Simulation summary

| crystal | space group | case | theory | remark | result | observed |
|---|---|---|---|---|---|---|
| Cu3Mg(OH)6Cl2 | P-3m1 | - | r²SCAN+rVV10 | - | lattice constant a 6.196 Å; lattice constant c 5.717 Å | a = 6.273, c = 5.747 Å (293 K, diffraction) |
| AlB2-type tantalum diboride | - | - | GGA-PBE | - | lattice constant a 3.100 Å | a = 3.09, c = 3.24 Å (C32) |
| ilmenite-type manganese titanate | - | - | BEEF-vdW | - | volume 11.2 Å³/atom | volume 10.89 Å³/atom (diffraction) |
| n = 2 Ruddlesden–Popper O7Sr3Ti2 | - | - | GGA-PBE | - | volume 13.2 Å³/atom | volume 12.92 Å³/atom (diffraction) |
| chalcopyrite zinc tin arsenide | - | - | GGA-PBE | - | formation energy -0.19 eV/atom | formation enthalpy -58.6 kJ/mol |
| BaS5Sn2 | Pccn | - | PBE+D3 | - | volume 25.0 Å³/atom | volume 25.21 Å³/atom (293 K, diffraction) |
| CsDyTe3Zn | Cmcm | - | r²SCAN | - | lattice constant b 17.084 Å; lattice constant c 11.697 Å | a = 4.384, b = 16.709, c = 11.619 Å (153 K, diffraction, on the paper's own axes) |
| D022 titanium trialuminide | - | - | GGA-PBEsol | - | lattice constant a 3.816 Å; lattice constant c 8.553 Å | a = 3.85, c = 8.6 Å (TiAl3 type (DO22)) |
| YInO3 | P63cm | - | revPBE+D3 | - | volume 14.2 Å³/atom | volume 13.86 Å³/atom (diffraction) |
| NdGaO3 | Pnma | - | HSE06+D3 | - | highest phonon at Γ with LO-TO splitting 730 cm⁻¹ | - |
| olivine-type lithium nickel phosphate | - | - | PBE+U | the highest polar mode's | TO phonon at Γ 1092 cm⁻¹ | - |
| I6Pb5S2 | C2/m | - | r²SCANh | - | lattice constant a 14.740 Å; lattice constant b 4.484 Å; lattice constant c 14.844 Å; cell angle β 98.45 degrees | a = 14.338, b = 4.437, c = 14.552 Å (single crystal, single-crystal X-ray diffraction, on the paper's own axes) |
| CoCO3 | R-3c | - | GGA-PBE | - | formation energy -1.09 eV/atom | formation enthalpy -172.39 kcal/mol (298 K) |
| CdCsSe3Sm | Cmcm | - | GGA-PBE | 4f levels left out | calculated band gap 2.02 eV | band gap 2.45 eV (single crystal, (001) face) |
| PbSe2Ta | P-6m2 | - | HSEsol | - | Debye temperature 191 K | Debye temperature 144 K (single crystal, calorimetric, low-temperature heat capacity) |
| eulytite-type bismuth germanate | - | - | B3LYP | - | static dielectric constant 14.1 | static permittivity 16.4 (eulytite, single crystal, 298 K) |
| chalcopyrite zinc germanium phosphide | I-42d | structure relaxed at the r²SCAN level | DD-r²SCANH with spin-orbit coupling | - | calculated least direct gap 2.06 eV | smallest direct gap 2.39 eV (300 K, reflectance spectra) |
| AsCu4KS4 | P2_1 | - | optB88-vdW | - | volume 19.7 Å³/atom | volume 19.65 Å³/atom (293 K, diffraction) |
| AlV4S8 | F-43m | - | MS2 | - | lattice constant a 9.811 Å | a = 9.688 Å (single crystal, single-crystal X-ray diffraction) |
| Ba3Cs2O14P4 | P2_12_12_1 | - | vdW-DF3-opt2 | - | lattice constant a 8.998 Å; lattice constant b 9.542 Å; lattice constant c 18.725 Å | a = 9.017, b = 9.606, c = 18.689 Å (296 K, diffraction, on the paper's own axes) |
| tetragonal lead titanate | P4mm | - | BEEF-vdW | - | lattice constant a 3.856 Å; lattice constant c 4.801 Å | a = 3.902, c = 4.147 Å (tetragonal) |
| copper metaborate CuB2O4 | - | structure relaxed at the r²SCAN level | r²SCAN with independent particles and r²SCAN's gap | at long wavelengths | refractive index 1.93; birefringence 0.0767 | refractive index 1.75 (at 589 nm), size of the birefringence 0.0031 (at 800 nm, 293 K, static birefringence at the 1.55 eV probe energy) |
| AgPd(IO3)3 | P-1 | - | HSE06+D3 | - | calculated band gap 3.42 eV | - |
| MnNi | P4/mmm | - | GGA-PBEsol | - | spin moment of Mn 2.83 μB; spin moment of Ni 0.00 μB | MnNi (ordered, alternate (001) Ni and Mn layers): ordered moment 4 μB (for Mn, neutron diffraction) |
| Na2In2SiS6 | Cc | - | revPBE | - | lattice constant a 12.294 Å; lattice constant b 8.171 Å; lattice constant c 12.630 Å; cell angle β 107.62 degrees | - |
| SrCd2Sb2 | P-3m1 | - | r²SCAN-L | - | formation energy -0.61 eV/atom | - |
| pyrite-type platinum diantimonide | Pa-3 | - | r²SCAN | - | cohesive energy 4.10 eV per atom | - |
| vacancy-ordered double perovskite Rb2SnBr6 | Fm-3m | - | B3LYP | - | volume 38.5 Å³/atom | - |
| antifluorite diberyllium boride | Fm-3m | - | B3LYP | - | formation energy 0.02 eV/atom | formation enthalpy -16.7 kcal/mol (298 K) |
| zircon-type LuPO4 | I41/amd | - | MS2 | - | bulk modulus 165 GPa | bulk modulus 184 GPa (powder, high-pressure X-ray diffraction) |
| AlSb | F-43m | - | rVV10 | - | longitudinal speed of sound 4.63 km/s; transverse speed of sound 2.64 km/s; Debye temperature 278 K | longitudinal speed of sound 4.91 km/s, transverse speed of sound 2.84 km/s, Debye temperature 292 K |
| cadmium thiogallate (CdGa2S4) | - | - | r²SCAN | - | formation energy -0.84 eV/atom | - |